Simulation summary

rhombohedral IrV2RuO6 (No. 146) by PET-OMat-S (machine-learned potential) -> elastic stiffness constant C44 136.1 GPa, Poisson's ratio from the Hill-averaged bulk and shear moduli 0.408
trigonal LaCeO3 (No. 156), +0.8% biaxial strain in the (0001) plane by CHGNet 0.3.0 (machine-learned potential) -> cell volume per atom 16.1 Å³/atom
vanadium aluminum carbide MAX phase (No. 194), +2.4% uniaxial strain along [11-20] by r2SCAN meta-GGA -> near-Fermi-level density of states (DOS, window half-width ≈ 0.2 eV) 0.556 states/eV per atom, ΔE vs. the undeformed cell 6.092 meV per atom, axial stress under uniaxial loading (tensile positive) 6.792 GPa
rhombohedral BiRuFe2O6 (No. 146) by DFT (PBEsol) (remark: not the ground state; doubtful: the run may have ended in a false, metastable or unconverged electronic or spin state) -> cell volume per atom 11.1 Å³/atom
delta′-NbN (P63/mmc), -0.8% biaxial strain in the (0001) plane by DFT (PBEsol) -> cell volume per atom 10.3 Å³/atom [measured: unstrained NbN (P63/mmc): volume = 10.55 Å³/atom (diffraction)]
beta1-SiNi3 by SevenNet-l3i5 (machine-learned potential) -> formation energy from the elements -0.45 eV per atom [measured: formation enthalpy = -0.3863 eV/atom (298 K)]
vanadium ditelluride, free-standing 2D crystal, +3% biaxial strain in its plane by DFT (PBEsol) -> E_vac − E_F 4.70 eV
Si7C (C2/m), +1.5% biaxial strain in the (001) plane by r2SCAN meta-GGA -> near-Fermi-level density of states (DOS, window half-width ≈ 0.4 eV) 0.063 states/eV per atom, ΔE vs. the undeformed cell 5.843 meV per atom, mean in-plane stress (negative in compression) 3.497 GPa
monoclinic NiPt3Si4 (No. 6), +3% biaxial strain in the (100) plane by vdW-DF-C09 -> near-Fermi-level density of states (DOS, window half-width ≈ 0.2 eV) 0.326 states/eV per atom
monoclinic CDA (No. 4) by DFT (PBE) -> density ρ 3.335 g/cm3, ⟨d_NN⟩ 1.506 Å, a 5.092 Å, cell length b 6.745 Å, lattice parameter c 8.247 Å, conventional unit-cell parameter β 105.7 degrees [measured: CsH2AsO4 (I-42d): density = 3.53 g/cm³ (single crystal)]
rhombohedral MgAl (No. 166) by AM05 -> near-Fermi-level density of states (DOS, window half-width ≈ 0.4 eV) 0.416 states/eV per atom
wurtzite magnesium telluride, +2.4% biaxial strain in the (11-20) plane by DFT (PBE) -> lattice strain Δd/d_0 of the (11-20) planes -2.130 %
Sb2Te3, sheet, +3% biaxial strain in its plane by DFT (PBE) -> lowest optical-branch frequency at the BZ center (negative for an imaginary mode) 43.82 cm⁻¹
orthorhombic CdVO3 (No. 65) by DFT-LDA -> cell volume per atom 15.7 Å³/atom [measured: CdVO3 (Pnma): volume = 13.39 Å³/atom (diffraction)]
orthorhombic ordered PbGe0.5Si2.5 (No. 35), +1.6% uniaxial strain along [001], other dimensions held by DFT (PBEsol) (remark: doubtful) -> near-Fermi-level density of states (DOS, window half-width ≈ 0.2 eV) 0.081 states/eV per atom
KNaMg2As2 (P4mm), +3% biaxial strain in the (100) plane by DFT-LDA -> conduction-band effective mass 0.10 mₑ